Calculated properties

## ε-InSe (space group P-6m2), sheet, 3 layers
PBEsol+D3(BJ) results
electron affinity: 4.74 eV
experimental value: InSe (layered, R3m): electron affinity 4.45 eV (few layers)

## strontium nitride fluoride (Sr2NF), (001)-oriented film, thickness ≈ 13 Å, Cl substituted for the outermost F
HSE06 results
electron affinity: 1.44 eV

## orthorhombic RbAgO2 (space group Cmcm), (100) slab, film thickness 4.6 Å
PBEsol results
electron affinity: 2.30 eV

## Ba2NH (space group P-3m1), (11-20) surface, 9.6 Å film
MS1 results
electron affinity: 1.00 eV

## monoclinic antimony sulfide (Sb2S3) (space group P2_1/m), nanosheet, layer count 1
LDA results
electron affinity: 4.18 eV

## monoclinic K3BAs2 (space group C2/c), (110) slab, film thickness 6.3 Å
r2SCAN results
electron affinity: 1.40 eV

## Rb4BeP2, (11-20)-oriented film, approximately 9 Å thick, indexed in the unit cell of the ordered structure
PBEsol results
electron affinity: 2.22 eV

## GaAlSe3, neutral aluminum-on-gallium antisite in a sheet, 60-atom host supercell
HSE06 results
electron affinity: 3.79 eV

## monoclinic Pb3Sn3SeTe5 (space group P2/m), (110) slab, film thickness 7.7 Å
MS2 results
electron affinity: 4.13 eV

## rhombohedral barium fluorosilicate (BaSiF6) (space group R-3m), (11-20) slab, film thickness 14.4 Å
LDA results
electron affinity: 1.59 eV

## InGaSb2 (space group Pmc21), (110) surface, 15.4 Å film
LDA results
electron affinity: 4.35 eV

## anatase titanium dioxide, (110) slab, film thickness 5.3 Å
PBEsol results
electron affinity: 4.37 eV
experimental value: TiO2 (anatase, I41/amd): electron affinity 3.9 eV